First-principles data

HSE06@PBE run on K2SbNbO6 [Fm-3m] finished: theoretical minimum direct energy gap = 4.290 eV
GGA-PBE run on Sn2Se3S, sheet finished: theoretical minimum direct energy gap = 0.833 eV
HSE06@PBE run on MgYGaO4 [I4mm] finished: theoretical minimum direct energy gap = 4.814 eV
AM05 run on HfSnO4 [R-3m] finished: theoretical minimum direct energy gap = 2.730 eV
HSE run on TaNbO5 [Pm], +2% [001] uniaxial strain finished: theoretical minimum direct energy gap = 4.175 eV
PBE0 run on LuTaO4 [I-4m2] finished: theoretical minimum direct energy gap = 5.210 eV
GGA-PBE run on CdZn3O4 [Pm] finished: theoretical minimum direct energy gap = 0.341 eV; vs lab value: CdZn3O4 (alloy, P63mc): band gap = 2.46 eV (film, near-band-edge luminescence)
HSE06@PBE run on MgGeO2 [P4/nmm] finished: theoretical minimum direct energy gap = 2.390 eV
HSE06@PBE run on K2PbSnO3 [C2] (remark: doubtful: the step to a band edge, which was taken from another method's bands, may not hold here) finished: theoretical minimum direct energy gap = 1.906 eV
GW (G0W0@PBE) run on ordered GeS0.5Te0.5 [Cm], -0.75% biaxial strain parallel to (100) finished: theoretical minimum direct energy gap = 0.505 eV
r2SCAN+rVV10 run on ordered Sn0.5Si0.25Ge0.25Se2, freestanding sheet, strained +1.2% along both in-plane axes finished: theoretical minimum direct energy gap = 0.556 eV
HSEsol run on hexagonal GaN finished: theoretical minimum direct energy gap = 2.922 eV; vs lab value: band gap = 3.4 eV (bulk)
GW (G0W0@PBEsol) run on Hf3ZrO8 [P-4m2] finished: theoretical minimum direct energy gap = 6.235 eV
GGA-PBEsol run on AgAuS [Fddd], -2.4% biaxial strain in the (001) plane (remark: doubtful: the gap is so narrow that the bands may be crossed or inverted) finished: theoretical minimum direct energy gap = 1.062 eV
GGA-PBEsol run on rutile-type MgF2 finished: theoretical minimum direct energy gap = 6.733 eV; vs lab value: band gap = 12.0 eV
GW (G0W0@PBE) run on PbHgSeTe [P63mc] finished: theoretical minimum direct energy gap = 0.885 eV
PBE0 run on ordered Sc0.6In0.4N [I4/mmm], -3% biaxial strain parallel to (001) finished: theoretical minimum direct energy gap = 2.048 eV
GW (G0W0@PBE) run on ordered Ga0.75Al0.25P0.75As0.25 [R3m], -4.5% biaxial strain parallel to (11-20) finished: theoretical minimum direct energy gap = 1.764 eV
r²SCAN run on CdAlInTe4 [I-4], at 1 GPa finished: theoretical minimum direct energy gap = 1.560 eV
GLLB-SC run on ordered Hf0.5Zr0.5O2 [Pc], -1.6% biaxial strain parallel to (001) finished: theoretical minimum direct energy gap = 7.364 eV
HSE run on Y2OSe2 [Pnma] finished: theoretical minimum direct energy gap = 2.596 eV
PBE0@PBE run on BeY2P2S [P-6m2] finished: theoretical minimum direct energy gap = 2.953 eV
HSE run on InSbSeTe2 [Cm] finished: theoretical minimum direct energy gap = 0.746 eV
HSE06@PBE run on InGaO3 [C2/m] finished: theoretical minimum direct energy gap = 3.029 eV; vs lab value: band gap = 3.3 eV (β-Ga2O3 type, approximate)